In experiments on Ba2LaO6Ru (P-1), the volume is 15.59 Å³/atom (diffraction). Calculations on Ba2LaO6Ru (R-3) with DFT-PBEsol (remark: not the ground state) yield a mean atomic volume of 15.3 Å^3/atom.
With r²SCAN-L, we obtain for CdMgS3Sn (P3m1) an electron effective mass m* of 0.31 m0.
Calculations on GeHf2N (P63/mmc) (+1.2% (0001) biaxial strain) with DFT-HSE06 (remark: without LO-TO splitting) yield a top zone-centre optical mode of 527 cm^-1.
Calculations on N3Nb2V4 (C2) with DFT-PBEsol yield a minimum optical phonon frequency ω_min at the Γ point (imaginary modes negative) of 168.7 cm^-1.
Calculations on In3Ga2Al2As7 (R3m) with DFT (LDA) yield a computed Eg of 0.17 eV.
Calculations on Mg5O6Zn (P-6m2) (at p = 2 GPa) with mBJ yield a computed Eg of 4.70 eV.
Calculations on SrLa2ZrO6 (R-3) with SevenNet-l3i5 (machine-learned potential) yield a mean atomic volume of 16.5 Å^3/atom.
With SevenNet-0 (machine-learned potential), we obtain for Be2CdTe6Zn3 (P1) an incompressibility of 46 GPa.